When half-Heusler NbRuSb [F-43m] is calculated with revPBE0, the theoretical VBM–CBM gap is 1.64 eV. We ran DSH on tetragonal BaO2 and found that its theoretical VBM–CBM gap is 5.65 eV. When Rb2Ca2SbBi [P4mm] (+3% uniaxial strain along [100], other dimensions held) is calculated with DFT-LDA, the theoretical VBM–CBM gap is 1.25 eV. We ran HISS on tetragonal NaTbO2 [I4_1/amd] and found that its theoretical VBM–CBM gap is 5.90 eV. When monoclinic Na2ZnSnSTe3 [Cm] is calculated with HSE06 hybrid DFT (remark: doubtful), the theoretical VBM–CBM gap is 0.89 eV. We ran HSE06 hybrid DFT on monoclinic Au2HgSiS3Te [Cm] (ε_biax = +2.25% in the (001) plane, all other strains zero) and found that its theoretical VBM–CBM gap is 1.03 eV. We ran TASK on trigonal ordered Cd0.5Zn0.5S0.5Se0.5 [P3m1] (biaxially strained by -0.8% in the (0001) plane) and found that its theoretical VBM–CBM gap is 2.63 eV. Experiment gives Cd0.5Zn0.5S0.5Se0.5 (wurtzite, P63mc) a band gap of 2.45 eV (film, 300 K, optical transmission). When trigonal HfCo2ZnGe2 [P-3m1] is calculated with HSE06 hybrid DFT, the theoretical VBM–CBM gap is 0.00 eV. We ran WC on YMoN3 [Ama2] (+1.5% biaxial strain in the (010) plane, other dimensions held) and found that its theoretical VBM–CBM gap is 0.89 eV. We ran r²SCAN+SOC on tetragonal SrHg3Ga [I4mm] (+1.5% [100] uniaxial strain) and found that its theoretical VBM–CBM gap is 0.00 eV. We ran HSE06+D3(BJ) on In4Se5S [Cm] and found that its theoretical VBM–CBM gap is 1.07 eV. We ran MS-PBEl on BaZn2GaGe [I-4m2] (on the lattice of BaAu2GaGe) and found that its theoretical VBM–CBM gap is 0.00 eV. When lithium niobite (LiNbO2) is calculated with GLLB-SC, the theoretical VBM–CBM gap is 2.38 eV. We ran HSE06 hybrid DFT on rhombohedral Ni3C (biaxially strained by -1.2% in the (0001) plane) and found that its theoretical VBM–CBM gap is 0.00 eV. We ran PBEsol+U on monoclinic ordered CaCu2Se1.5S0.5 [Cm] and found that its theoretical VBM–CBM gap is 1.30 eV. When rhombohedral AlN [R3m] (+0.8% [0001] uniaxial strain) is calculated with rSCAN, the theoretical VBM–CBM gap is 4.51 eV. When unstrained AlN (2H, P63mc) is measured, the band gap is 6.2 eV (direct). When trigonal V3S2Se4 [P-3m1] is calculated with r2SCAN meta-GGA, the theoretical VBM–CBM gap is 0.00 eV. When Mg2CdSe2Te [Cmc21] (-3% uniaxial strain along [100]) is calculated with HSE06 hybrid DFT, the theoretical VBM–CBM gap is 2.67 eV. When trigonal ordered In0.25Al0.75N [P3m1] (same cell size and shape as GaAl3N4) is calculated with GW (G0W0@LDA), the theoretical VBM–CBM gap is 3.04 eV. We ran v2-sregTM on orthorhombic Cu2SnS2Se [Imm2] and found that its theoretical VBM–CBM gap is 0.00 eV. When monoclinic ordered Cd0.5Hg0.5PbS0.5Te1.5 [Pm] is calculated with DD-r²SCANH+SOC, the theoretical VBM–CBM gap is 1.26 eV. When tetragonal Ni2AgGa [I4/mmm] is calculated with PBEsol+DMFT, the theoretical VBM–CBM gap is 0.00 eV. We ran HSE06+D3(BJ) on trigonal ordered PtS1.5Te0.5 [P3m1] (biaxially strained by -1.5% in the (0001) plane) (remark: doubtful: it relaxed to a cell whose proportions differ from the given one's by over 8%) and found that its theoretical VBM–CBM gap is 0.00 eV. When triclinic ordered Cs0.75K0.25LiO [P1] is calculated with HSE06 hybrid DFT, the theoretical VBM–CBM gap is 2.81 eV.